Calculated properties

NiIrSi in Amm2, No. 38 by MACE-MPA-0 (machine-learned potential) → formation energy -0.47 eV atom⁻¹
Lu2GaScS6 in P-6m2 by LDA → theoretical direct gap Eg,dir 0.606 eV
GaTe (gallium telluride), two-dimensional structure by r²SCAN → theoretical direct gap Eg,dir 2.283 eV
Rb2CdHfTe4 in P-6m2 by SCAN (remark: doubtful) → mean density of states in a window of roughly ±0.2 eV centred on EF 0.640 states/eV per atom
MoW in Ama2, No. 40, uniaxial strain ε = +2.4% along [010] by EAM (force field) → strain energy per atom 8.970 meV atom⁻¹, applied uniaxial stress (σ > 0 for tension) 7.331 GPa
V₂TiNa₆F₁₈ in P3̄m1, No. 164 by PBE+U → cell parameter a 9.701 angstrom, c-axis length 4.645 angstrom
AlScLi₂O₄ in P3̄m1, No. 164 by LDA → average electron effective mass 0.47 m0
cubic Ca₃AsI₃ in Pm3̄m, No. 221 by LDA → theoretical band gap 1.12 eV
B20 AlPt by PBE (remark: doubtful) → mean density of states in a window of roughly ±0.2 eV centred on EF 0.188 states/eV per atom
Ni₂Hf₃Si₃ in Cmcm, No. 63, biaxially strained by +1.6% in the (010) plane by revTPSS → mean density of states in a window of roughly ±0.4 eV centred on EF 0.536 states/eV per atom
2H-indium arsenide, biaxially strained by -2% in the (0001) plane by PBEsol → strain energy per atom 8.552 meV atom⁻¹, average in-plane stress (tensile positive) -2.490 GPa
BiLi₂SbO₆ in R3, No. 146, biaxially strained by +1.6% in the (0001) plane by PBE0@PBE → theoretical direct gap Eg,dir 3.824 eV
AlGaN₂ in Pm, No. 6 by MACE-MPA-0 (machine-learned potential) → V/N 9.1 A^3/atom
HgCd₅S₃Te₃ in P3m1, No. 156, biaxially strained by +2% in the (112̄0) plane by PBE → V/N 31.8 A^3/atom
Sn₇Se₆Te in C2/m, No. 12 by r²SCAN → theoretical band gap 0.00 eV
NiPd₂Co₂Fe₅ in Amm2, No. 38 by MACE-MPA-0 (machine-learned potential) → V/N 12.7 A^3/atom
MoSeTe, two-dimensional structure, biaxially strained in plane by +4.8% by HSEsol → theoretical direct gap Eg,dir 1.463 eV
bcc cobalt by WC+SOC → magnetic moment 1.75 Bohr magnetons per atom [experimental value: saturation moment per atom = 1.41 μB (bcc)]
Al₆Zr₃Hf₃C₁₀ in P3̄m1, No. 164, -3% axial strain along [0001] at fixed cross-section by PET-OMAD-S (machine-learned potential) → strain energy per atom 12.43 meV atom⁻¹, applied uniaxial stress (σ > 0 for tension) -11.57 GPa
E-phase NiTiSi, biaxially strained by +1% in the (001) plane by PET-OMAD-S (machine-learned potential) → V/N 13.0 A^3/atom [experimental value: unstrained NiTiSi (Pnma): volume = 13.19 Å³/atom (diffraction)]
BiNbO₄ (bismuth niobate) in Cmmm, No. 65 by SevenNet-0 (machine-learned potential) → lowest q = 0 optical phonon frequency ν_opt (minus sign if imaginary) -127.7 cm^-1
wurtzite aluminum nitride in P6₃mc, No. 186, under +1.5% shear between [0001] and [11̄00] by HSE06 → theoretical direct gap Eg,dir 5.692 eV [experimental value: unstrained AlN (2H, P63mc): band gap = 6.2 eV (300 K)]
PbTiBa₂O₆ in P4/mmm, No. 123 by AM05 (remark: doubtful) → mean density of states in a window of roughly ±0.2 eV centred on EF 0.035 states/eV per atom
BiSb₃Se₄Te₂, two-dimensional structure, biaxially strained in plane by -1.6% by PBEsol → theoretical direct gap Eg,dir 1.087 eV
NiCoSi₄ in Imma, No. 74 by PBEsol → theoretical band gap 0.00 eV
HfO2 in Pbca, +1.6% biaxial strain in the (001) plane by TPSS → theoretical band gap 4.05 eV [experimental value: unstrained HfO2 (phase not stated): band gap = 5.8 eV]
WNbSe₃Te in P3m1, No. 156 by r2SCAN+D3(BJ) → cell parameter a 3.438 angstrom, c-axis length 13.13 angstrom, mass per unit volume 7.924 g/cm³, average nearest-neighbor distance ⟨dNN⟩ 2.597 angstrom, min. W–1NN distance 2.545 angstrom, longest W bond length in the first coordination shell 2.717 angstrom
rock-salt PbSe in Fm-3m by r²SCAN → melting temperature 1290 K [experimental value: melting point = 1081 °C (cubic)]
high quartz (silica), biaxially strained by +2% in the (0001) plane by PBE → theoretical direct gap Eg,dir 5.752 eV [experimental value: unstrained SiO2 (P42/mnm): optical gap = 8.75 eV (single crystal, 290 K, optical absorption threshold)]
AuCu3-type ScIn3 in Pm-3m, +1% biaxial strain in the (001) plane by PBEsol → mean density of states in a window of roughly ±0.2 eV centred on EF 0.492 states/eV per atom, ⟨vF⟩ 5.971 10⁵ m/s, strain energy per atom 1.450 meV atom⁻¹, average in-plane stress (tensile positive) 1.217 GPa
In₅PAs₄ in R3m, No. 160 by HSEsol → theoretical direct gap Eg,dir 0.407 eV
fluorite PrO2 in Fm-3m, at 4 GPa by rSCAN → magnetic moment 0.33 Bohr magnetons per atom